Calculated properties

BaLaO6Ti2 in P4/mmm, #123 was studied in DFT-LDA (remark: doubtful: it includes the strain energy of another functional's geometry), where its formation energy equals -3.6 eV/atom. Within hybrid DFT (HSE06), KLaTi2O6 in C2/m is found to have a formation energy of -3.1 eV/atom. CsAgBr2 in R-3m was studied in PET-OMAD-S (machine-learned potential) (remark: without LO-TO splitting), where its highest zone-center phonon equals 120 cm-1. F6TaZn in P312, #149 was studied in DFT (PBEsol), where its volume equals 13 Å³/atom. MoN2 in P63/mmc (+1.2% uniaxial strain along [11-20]) was studied in DFT (r2SCAN) (remark: without LO-TO splitting), where its highest zone-center phonon equals 1124 cm-1. Within DFT (r2SCAN), GdMg5 in P2/m, #10 (remark: doubtful: it relaxed to a cell whose proportions differ from the given one's by over 8%) is found to have a volume of 25 Å³/atom. Within DFT (PBEsol), FeNi7 in Fm-3m, #225 is found to have a volume of 10 Å³/atom. Within DFT (PBEsol), ordered Ba0.5Ca0.5Mo2O4 in Amm2, #38 (+1.2% uniaxial strain parallel to [001]) (remark: without LO-TO splitting) is found to have a highest zone-center phonon of 624 cm-1. Within PET-MAD-S 1.6 (machine-learned potential), C4MoSiV2 in P3m1, #156 (remark: without LO-TO splitting) is found to have a highest zone-center phonon of 779 cm-1. Au2BaRh in R-3m, #166 was studied in DFT (r2SCAN), where its volume equals 25 Å³/atom. Within MGGAC, Hg2SeTe in I-42d is found to have a theoretical band gap of 0.3 eV. NbIrCo in P63/mmc (+1.2% uniaxial strain along [11-20]) was studied in PET-OMat-S (machine-learned potential) (remark: without LO-TO splitting), where its highest zone-center phonon equals 230 cm-1. Within GFN1-xTB (tight binding), SnSi3 in P-6m2 (-0.5% uniaxial strain along [0001]) is found to have an energy relative to the unstrained cell of 0.197 meV/atom and a uniaxial stress, positive in tension of -0.620 GPa. Within HSEsol, Nb6TiZr2 in Fmmm, #69 (6 GPa) is found to have a volume of 18 Å³/atom. Ag3CsK2Sb2 in R-3m, #166 (using the RbK2Ag3Sb2 cell parameters) was studied in DFT (PBEsol) (remark: without LO-TO splitting), where its highest zone-center phonon equals 210 cm-1. CaMg2Sb2 in P-3m1, #164 was studied in MACE-MPA-0 (machine-learned potential), where its formation energy equals -0.7 eV/atom. Within SevenNet-0 (machine-learned potential), InO2Sb in P63/mmc, #194 (remark: without LO-TO splitting) is found to have a highest zone-center phonon of 532 cm-1. Ag2AuRbS2 in C2/m, #12 (-1.6% isotropic strain within the (010) plane) was studied in DFT (PBEsol), where its theoretical band gap equals 1.4 eV. Within DFT (PBEsol), Hf3N4V in Pmmm, #47 (using the Hf3TiN4 cell parameters) is found to have a magnetic moment of 0.2 μB/atom. Within DFT (PBEsol), CuGa2Pd in P4/mmm, #123 is found to have a theoretical band gap of 0.0 eV. Within DFT (PBEsol), CaLaNiCu in Amm2 (-4.5% uniaxial strain along [001]) is found to have a volume of 22 Å³/atom. F6GaV in R-3, #148 (using the NiGaF6 cell parameters) was studied in DFT (r2SCAN), where its magnetic moment equals 0.2 μB/atom. Within AM05, zinc telluride (ZnTe) in P63/mmc, #194 is found to have a volume of 23 Å³/atom. Experiment gives ZnTe (F-43m) a volume of 28.22 Å³/atom (diffraction). CaPb2SnTe4 in P2/m, #10 (-1.2% uniaxial strain parallel to [001]) was studied in DFT (r2SCAN), where its energy relative to the unstrained cell equals 0.735 meV/atom and its uniaxial stress, positive in tension equals -0.575 GPa.